We ran GGA-PBEsol on trigonal BaCaCu2P2 (P-3m1) (remark: without LO-TO splitting) and found that its highest Γ-point phonon frequency is 278 cm⁻¹. We ran r²SCAN on monoclinic MgAuF4 (P21/c) (remark: doubtful: two programs disagree under PBEsol) and found that its ⟨d⟩ from the Au site to its 4 NNs is 2.124 angstrom. When LaPtSb (I41md) is calculated with DFT-LDA (remark: doubtful: it includes the strain energy of another functional's geometry), the formation energy per atom is -1.1 eV/atom. When trigonal MgCd3S3Se (P3m1) (+2.4% (0001) biaxial strain, out-of-plane dimension fixed) is calculated with AM05, the E_strained − E_unstrained is 10.59 meV/atom and the direction-averaged in-plane stress σip (positive for tension) is 2.734 GPa. When cubic MgSc2Au (Fm-3m) is calculated with r²SCAN, the lattice parameter a is 6.895 angstrom, the D_calc is 6.306 g cm⁻³ and the average nearest-neighbor distance is 2.986 angstrom. When CdSnS3 (R-3) is calculated with rVV10, the lowest zone-center optical phonon frequency (negative if imaginary) is 34.98 cm⁻¹. When trigonal ScIn2N3 (P-3m1) (-0.75% biaxial strain parallel to (0001)) is calculated with GGA-PBEsol, the lowest zone-center optical phonon frequency (negative if imaginary) is 109.0 cm⁻¹. We ran GGA-PBEsol on rhombohedral HgPAs (R3m) and found that its lowest zone-center optical phonon frequency (negative if imaginary) is 19.75 cm⁻¹. We ran r²SCAN on rhombohedral CaZnSbH (R-3m) and found that its average electron effective mass is 0.52 mₑ. We ran GLLB-SC on Cd5ZnSe2S2Te2 (Cm) and found that its computed energy band gap is 1.2 eV. We ran r2SCAN+D3(BJ) on tetragonal ordered HfTe0.75Se0.25 (I4mm) and found that its D_calc is 10.30 g cm⁻³, its average nearest-neighbor distance is 2.840 angstrom, its lattice parameter a is 5.173 angstrom, its c lattice constant is 14.16 angstrom, its average bond length from Te to its 5 closest atoms is 2.945 angstrom and its average bond length from Se to its 5 closest atoms is 2.773 angstrom. When tetragonal CsMg4As3 (P4/mmm) is calculated with GGA-PBEsol (remark: without LO-TO splitting), the highest Γ-point phonon frequency is 307 cm⁻¹. When cubic ordered Mg0.75Zn0.25O (Pm-3m) (+2% biaxial strain parallel to (001)) is calculated with rigid-ion Morse (force field), the mean atomic volume is 10 Å3/atom. When InGa3Bi4S4 (P1) is calculated with r2SCAN+D3(BJ), the mean atomic volume is 28 Å3/atom. We ran HSE on orthorhombic ZrGe (Cmcm) (-1.5% biaxial strain parallel to (001)) and found that its computed energy band gap is 0.0 eV. In experiments on unstrained ZrGe (Pnma), the band gap is 0 eV (metallic, no gap). When tetragonal In2SSe2 (I41md) is calculated with r²SCAN, the average electron effective mass is 0.24 mₑ. We ran PET-OMAD-S (machine-learned potential) on AgAl2AsSe2 (I-4m2) (remark: without LO-TO splitting) and found that its highest Γ-point phonon frequency is 387 cm⁻¹. When monoclinic Na2YBiTe3Se (Pm) (-2% biaxial strain parallel to (010)) is calculated with HISS, the computed energy band gap is 2.3 eV. When TaRuAl (I4mm) is calculated with DFT-LDA, the formation energy per atom is -0.4 eV/atom. We ran BEEF-vdW on delafossite CuInO2 (R-3m) and found that its mean atomic volume is 14 Å3/atom. In the lab, CuInO2 (R-3m) shows a volume of 13.60 Å³/atom (diffraction). When orthorhombic TaW2MoSi8 (Pmmm) is calculated with GGA-PBEsol, the formation energy per atom is -0.5 eV/atom. We ran HSE on cubic Zn4N (Pm-3m) and found that its mean atomic volume is 14 Å3/atom. When tetragonal ScRhPt2 (P4/mmm) ([100] axis strained uniaxially by -1%) is calculated with GGA-PBEsol, the electronic DOS in a window of about ±0.2 eV centered on the Fermi energy is 0.803 states/eV per atom, the Fermi-surface average of vF is 4.378 10⁵ m/s, the E_strained − E_unstrained is 1.075 meV/atom and the σ_uniaxial (tensile > 0) is -2.236 GPa. We ran GGA-PBEsol on cubic HgHfF6 (Fm-3m) and found that its incompressibility is 72 GPa. When tetragonal Li2MgCdSb2 (P-4m2) is calculated with MACE-MPA-0 (machine-learned potential), the single-crystal elastic constant C44 is 16.89 GPa, the VRH Poisson's ratio is 0.335, the polycrystalline longitudinal sound velocity is 3.584 km s⁻¹, the transverse acoustic velocity vT in polycrystalline form is 1.785 km s⁻¹ and the Debye temperature ΘD from the average sound velocity is 204.9 K. When Sn2Bi2Te5 (Cm) is calculated with r²SCAN, the D_calc is 6.728 g cm⁻³, the average nearest-neighbor distance is 2.999 angstrom, the lattice parameter a is 14.17 angstrom, the b is 6.325 angstrom, the c lattice constant is 10.01 angstrom and the conventional-cell β is 134.6 deg. We ran r²SCAN on tetragonal Al3P2Sb (I-4m2) ([001] axis strained uniaxially by +2%) (remark: without LO-TO splitting) and found that its highest Γ-point phonon frequency is 423 cm⁻¹. When Al2O3 (Cmc21) (+1% biaxial strain in the (001) plane) is calculated with mBJ, the computed smallest direct gap is 6.431 eV. In the lab, unstrained Al2O3 (α, R-3c) shows a band gap of 8.8 eV (300 K). We ran PET-MAD-S 1.6 (machine-learned potential) on orthorhombic Mg2GaAsN4 (Pmn21) and found that its Debye temperature ΘD from the average sound velocity is 638.2 K. When orthorhombic Ni5Al3 (Cmmm) (+2% biaxial strain parallel to (010)) is calculated with r2SCAN+rVV10, the computed energy band gap is 0.0 eV. We ran GGA-PBEsol on orthorhombic TiSnO4 (Cmmm) and found that its mean atomic volume is 11 Å3/atom. When orthorhombic Ti2TaPd3Ge3 (Amm2) is calculated with HSE03, the mean atomic volume is 16 Å3/atom.